- HfSbTe (100) (No. 71), 3.8 Å film: DFT-r2SCAN surface energy 0.81 J/m2
- CHf3N4Zr2 (No. 160), neutral V_{Hf} defect (site 2 of 3), 30-atom cell, from the pure elements: MS0 (remark: doubtful: it includes the strain energy of another functional's geometry) defect formation energy 4.63 eV
- InLa12Y3 (No. 123), neutral V_{La} defect (site 1 of 5), 32-atom cell: DFT-r2SCAN (remark: doubtful: the cells may differ in a second way, such as a distortion that only some of them made, so their differences needn't come from the stated change) largest shift of a host atom 1.108 Å
- ordered In0.4Ga0.6N (No. 8), neutral Ga_{In} defect (site 2 of 2), 30-atom cell: HSE06@PBE calculated widest gap near the Fermi level 1.342 eV, calculated gap between filled and empty levels 1.342 eV; vs experimental value: In0.4Ga0.6N (alloy, P63mc): band gap 2.05 eV (film, optical transmission)
- AlF5H2K2O (No. 63), Co_{Al} defect, 1 in 4: r²SCAN+rVV10 (remark: doubtful: it relaxed to a cell whose proportions differ from the given one's by over 8%) calculated widest gap near the Fermi level 2.896 eV, calculated gap between filled and empty levels 1.222 eV
- BaAgSn (P4/nmm), (100) surface, 9.7 Å film: BEEF-vdW density of states within about 0.2 eV of the Fermi level 0.763 states/eV per atom
- full-Heusler GaNbNi2: WC density of states within about 0.2 eV of the Fermi level 0.617 states/eV per atom, mean Fermi velocity 3.268 10⁵ m/s
- AgInSn3 (C2/m), (100) surface, 9.2 Å film: DFT-r2SCAN calculated band gap 0.00 eV
- O10TaV3 (No. 1): DFT-r2SCAN energy of formation -2.62 eV/atom
- CdS3SeZn3 (No. 25), neutral V_{S} defect (site 2 of 3), 32-atom cell: DFT-r2SCAN mean outward shift of the defect site's first shell of neighbours -0.208 Å, largest shift of a host atom 0.647 Å
- ordered Hg0.75Zn0.25S (010) (No. 8), 4.0 Å film: DFT-HSE06 electron affinity 3.85 eV
- Ba4Ca5Sr4 (No. 2), neutral Ca_{Ba} defect, 26-atom cell, from the pure elements: DFT-HSE06 (remark: doubtful: it includes the strain energy of another functional's geometry) defect formation energy -0.01 eV
- CaHfIr (No. 129): DFT-HSE06 density of states within about 0.4 eV of the Fermi level 0.762 states/eV per atom
- Cu2F7K3 (No. 139), neutral V_{F} defect (site 3 of 3), 24-atom cell, from the pure elements: r²SCAN+rVV10 defect formation energy 3.68 eV
- Fe2Ir (C2/m), (001) surface, 5.8 Å film: DFT-PBEsol surface energy 2.93 J/m2
- Ag3AuGa4Mg4Zr2 (No. 6): vdW-DF3-opt2 density of states within about 0.4 eV of the Fermi level 0.448 states/eV per atom
- MgAg8Sn2 (C2/m): SevenNet-l3i5 (machine-learned potential) bulk modulus 80 GPa
- GeNbNi (No. 139), Sb_{Ge} defect, 1 in 10: DFT-HSE06 substitution energy 0.97 eV
- OPb (No. 186): rVV10 volume 21.8 Å³/atom; vs experimental value: OPb (P4/nmm): volume 19.68 Å³/atom (77 K, diffraction)
- InNi9Sn2 (No. 123), neutral V_{In} defect, 48-atom cell, from the pure elements: SOGGA (remark: doubtful: it includes the strain energy of another functional's geometry) defect formation energy 3.54 eV
- Y2CuAl3 (P3m1), Zn substituting for Cu, 1 in 4: DFT-r2SCAN substitution energy -0.41 eV
- NiAgCu2 (I4/mmm), (100) surface, 9.3 Å film: DFT-r2SCAN surface energy 1.61 J/m2
- ordered GaAs0.5Sb0.5 (No. 8), Pb_{Ga} defect (site 4 of 8), 1 in 24: DFT-r2SCAN (remark: doubtful) substitution energy 1.48 eV
- Cu5Ga4Mg2 (No. 69), neutral V_{Cu} defect (site 3 of 3), 33-atom cell: DFT-PBEsol mean outward shift of the defect site's first shell of neighbours -0.085 Å, largest shift of a host atom 0.337 Å
- GeSnSr2Zn2 (11-20) (No. 187), 6.7 Å film: DFT-r2SCAN calculated band gap 0.00 eV
- HfMgO3 (No. 148), neutral Mg_{Hf} defect, 70-atom cell: DFT-HSE06 calculated widest gap near the Fermi level 5.613 eV, calculated gap between filled and empty levels 0.410 eV, net spin moment of the cell 2 μB, largest spin moment on one atom 0.513 μB
- NbO4Sc (110) (No. 12), 3.7 Å film: DFT-r2SCAN surface energy 0.69 J/m2
- Hf2ZrTaSi2 (Fmm2), Nb substituting for Hf, 1 in 12: DFT-r2SCAN density of states within about 0.4 eV of the Fermi level 0.425 states/eV per atom
- Mg3AuAg2 (P4/mmm): PET-OMAD-S (machine-learned potential) volume 17.5 Å³/atom
- ordered ZrSe1.5Te0.5 (No. 12), freestanding sheet, 2 layers: r²SCAN+D3(BJ) calculated band gap 0.20 eV
- CaPt3Si (I4mm), (100) surface, 6.0 Å film: HSE03 calculated band gap 0.00 eV
- MoNbTe8W2 (No. 156), neutral Nb_{Te} defect (site 4 of 8), 36-atom cell, from the pure elements: SevenNet-0 (machine-learned potential) (remark: doubtful: it includes the strain energy of another functional's geometry) defect formation energy 2.40 eV